At the DFT-r2SCAN level, NiFe3Mn2B3 (Fmmm) shows a density of 7.40 g/cm³, a ΔE vs. competing phases of 96 meV per atom, a cohesive energy of the solid of 5.08 eV atom⁻¹ and a N(E_F) of 0.54 per eV per atom.

According to r²SCAN+rVV10, LiF (lithium fluoride) (Fm-3m) has a magnetic moment per atom of 0.0 μB/atom.

According to DFT-r2SCAN, Co3RhSi2 (P4/mmm) has a V/N of 11 Å³/atom.

According to DFT-r2SCAN, Ga2Ge3N4 (P21) has a V/N of 14 Å³/atom.

According to r²SCAN+U, Fe5V4O15 (C2/c) has a V/N of 12 Å³/atom.

At the DFT-r2SCAN level, Mg4Sr (Fm-3m) (ISPIN = 1) shows a V/N of 28 Å³/atom. Measurements on Mg4Sr (P63/mmc) find a volume of 30.15 Å³/atom (diffraction).

At the DFT-r2SCAN level, CrVTiC (P4/nmm) shows a maximum local magnetic moment of 1.65 Bohr magnetons, a magnetisation μ_0M of 0.00 T and an absolute spin polarisation at the Fermi level of 0.00 %.

At the DFT-r2SCAN level, InCu6 (P3m1) shows a density of 9.11 g/cm³, a ΔE vs. competing phases of 19 meV per atom, a cohesive energy of the solid of 3.68 eV atom⁻¹ and a N(E_F) of 0.26 per eV per atom.

At the r²SCAN+U level, Mg5Mn3O8 (R-3m) shows a bulk modulus B_0 of 164 GPa.

According to DFT-r2SCAN, Ca3Sb (P4/nmm) (remark: the magnetic order is undecided) has a maximum local magnetic moment of 0.07 Bohr magnetons, a magnetisation μ_0M of 0.00 T and an absolute spin polarisation at the Fermi level of 28 %.

According to DFT-r2SCAN, Al3CdSb5 (P21) has a calculated lowest direct bandgap of 1.16 eV.

According to r²SCAN+rVV10, AlGaS3 (R3m) (ISPIN = 1) has a calculated band gap of 0.1 eV.

According to HSEsol, TaCsSe3 (P63/mmc) has a density of 6.20 g/cm³ and a ΔE vs. competing phases of 25 meV per atom.

According to r²SCAN+rVV10, CoAu2Mo2Te5 (P21/m) (remark: the magnetic order is undecided) has a maximum local magnetic moment of 1.83 Bohr magnetons, a magnetisation μ_0M of 0.04 T, an absolute spin polarisation at the Fermi level of 1 % and an energy by which FM order is favored over the best competing order of 4 meV per magnetic atom.

At the DFT-HSE06 level, TaTiAlO6 (P321) shows a calculated band gap of 4.6 eV.

According to DFT-r2SCAN, Nb3SrNaTe3O18 (P-3m1) has a bulk modulus B_0 of 105 GPa.